First-principles data

compound & space group & system & theory & remark & result & experiment \\
\hline
O$_{4}$SbV & I4$_{1}$/a, No. 88 & - & DFT-r2SCAN & - & crystal density 5.493 g cm⁻³; average nearest-neighbor distance 1.838 Å; unit-cell edge length a 5.044 Å; c 11.25 Å; ⟨d⟩ from the Sb site to its 8 NNs 2.372 Å & O4SbV (P42/mnm): density = 5980 kg/m³ \\
CaSeO$_{3}$ (calcium selenite) & P2$_{1}$/c, No. 14 & -0.75% (010) biaxial strain & DFT-HSE06 & - & theoretical electronic band gap 5.81 eV & - \\
LaFeO$_{3}$ (lanthanum ferrite) & P4/mbm, No. 127 & - & DFT-r2SCAN & - & N(E) within ~0.2 eV of E$_{F}$ 0.249 states/eV per atom; spin polarization ratio near the Fermi energy -14.37 %; maximum local spin moment 3.891 μ_B & LaFeO3 (orthorhombic perovskite, Pnma): ordered moment = 4.6 μB (for Fe) \\
CaSiF6 & R-3 & - & PET-MAD-S 1.6 (machine-learned potential) & - & bulk elastic modulus 14 GPa & - \\
CaGe$_{2}$Ni & Cmcm, No. 63 & - & MACE-MPA-0 (machine-learned potential) & - & atomic volume 18.8 A^3/atom & - \\
Mg2Be2ZnTe5 & R3m & at 1 GPa & DFT-PBEsol & - & atomic volume 22.0 A^3/atom & - \\
Ga$_{2}$SeTe$_{2}$ & Imm2, No. 44 & - & DFT-PBEsol & doubtful & relative permittivity ε$_{r}$ (electronic contribution, averaged over directions) 10.58; isotropically averaged refractive index n(λ → ∞) 3.253 & - \\
Ti2Co4ZnAl & P4/mmm & - & DFT-r2SCAN & - & atomic volume 12.0 A^3/atom & - \\
GaHfMnPd & F$\bar{4}$3m, No. 216 & - & PBEsol+SOC & - & N(E) within ~0.2 eV of E$_{F}$ 0.421 states/eV per atom & - \\
Heusler Co$_{2}$FeGa & - & P = 3 GPa & PBEsol+SOC & - & N(E) within ~0.2 eV of E$_{F}$ 0.318 states/eV per atom; maximum local spin moment 2.718 μ_B; magnitude of the largest atomic orbital magnetic moment 0.051 μ_B & - \\
Ag$_{3}$Ga$_{2}$Te$_{6}$Tl & I$\bar{4}$, No. 82 & - & HSEsol & - & theoretical electronic band gap 0.77 eV & - \\
GeLaNi$_{2}$ & Cmcm, No. 63 & +0.8% (001) biaxial strain & DFT-r2SCAN & - & N(E) within ~0.2 eV of E$_{F}$ 0.709 states/eV per atom; strain energy E$_{s}$ 1.007 meV atom⁻¹; mean in-plane stress σ$_{∥}$ (positive = tensile) 1.166 GPa & - \\
AlCr$_{2}$ & P$\bar{3}$m1, No. 164 & magnetic configuration: parallel & DFT-r2SCAN & - & net magnetic moment μ 0.00 μB/atom & - \\
RuAgF6 & R-3 & -2.4% uniaxial strain along [0001] & DFT-HSE06 & doubtful & electron effective mass m* 4.18 mₑ & - \\
PbF$_{4}$ (lead tetrafluoride) & C2/c, No. 15 & - & rVV10 & - & atomic volume 13.1 A^3/atom & PbF4 (I4/mmm): volume = 14.48 Å³/atom (diffraction) \\
AgAl$_{8}$NiPt$_{2}$ & P2/m, No. 10 & - & MACE-MPA-0 (machine-learned potential) & - & atomic volume 14.8 A^3/atom & - \\
AsGa$_{3}$Te$_{3}$ & R3m, No. 160 & P = 3 GPa & DFT-PBEsol & - & N(E) within ~0.2 eV of E$_{F}$ 0.363 states/eV per atom & - \\
VFeIrNi & Pmmm & +1% biaxial strain in the (001) plane, other dimensions held & DFT-PBEsol & doubtful & net magnetic moment μ 0.41 μB/atom & - \\
FeAg3F7 & Cmmm & - & DFT-HSE06 & - & maximum local spin moment 4.353 μ_B & - \\
PbTi$_{5}$ & Cmmm, No. 65 & - & DFT-r2SCAN & - & crystal density 6.768 g cm⁻³; average nearest-neighbor distance 2.855 Å; unit-cell edge length a 4.101 Å; b-axis lattice constant 13.24 Å; c 4.036 Å; ⟨d⟩ from the Pb site to its 12 NNs 3.010 Å & - \\
Nb$_{5}$Te$_{2}$ & I4/mmm, No. 139 & -1% (001) biaxial strain & MS0 & - & N(E) within ~0.2 eV of E$_{F}$ 0.845 states/eV per atom & - \\
Hf2Ti6SiGe3 & C2 & - & DFT-r2SCAN & - & crystal density 7.338 g cm⁻³; average nearest-neighbor distance 2.635 Å; unit-cell edge length a 8.976 Å; b-axis lattice constant 8.805 Å; c 5.098 Å; β (conventional cell) 90.03 deg & - \\
C$_{7}$H$_{5}$P & Pc, No. 7 & - & evGW0@r²SCAN & - & theoretical electronic band gap 5.36 eV & - \\
C18H14O2Se2 & P-1 & at 4 GPa & r²SCAN+D3(BJ) & without LO-TO splitting & highest-frequency Γ mode without LO–TO splitting 3220 1/cm & - \\